crystal	space group	case	functional	computed electronic band gap [eV]	expt.
wurtzite InSb	P63mc	+1.6% biaxial strain in the (0001) plane	PBEsol0	0.60	unstrained InSb (zinc blende, F-43m): band gap = 0.23 eV (literature experimental data extrapolated to 0 K)
La2FeGaO6	R-3	keeping the La2FeAlO6 lattice	DFT-PBE	0.00	-
titanium orthosilicate	Cmmm	+2% isotropic strain within the (001) plane	DFT-HSE06	2.62	-
lead hafnate	P4mm	-	DFT-HSE06	3.26	PbHfO3 (perovskite, Pbam): band gap = 3.4 eV (optical measurement)
GaAlN2	P3m1	+3% biaxial strain in the (0001) plane	GW (G₀W₀@PBE)	3.82	-
Mg2Cd2HgS5	R3m	[0001] axis strained uniaxially by -2.25%	LAK	1.64	-
GeBiSbTe4	R3m	-1% biaxial strain in the (0001) plane	r2SCAN+rVV10	0.26	unstrained GeBiSbTe4 (trigonal, R-3m): band gap = 0.2 eV
GaAlSb2	P-4m2	-3% isotropic strain within the (001) plane	RPBE	0.35	-
RbLaS2	R-3m	-1.2% isotropic strain within the (10-10) plane	DFT-r2SCAN	2.95	RbLaS2 (R-3m): band gap = 3.84 eV (doped, band edge in photoluminescence excitation)
zinc selenide	P6_3mc	keeping the ZnS lattice	GW (G₀W₀@PBE)	2.97	unstrained ZnSe (wurtzite, P63mc): band gap = 2.8 eV
CuAl2-type chromium diantimonide	I4/mcm	spins antiparallel between neighbouring (100) planes	DFT-PBEsol	0.00	CrSb2 (marcasite, Pnnm): band gap = 0.07 eV
Hf2TaNbC4	Imma	Imma configuration, 46% heteroatomic pairs	DFT-PBE	0.00	-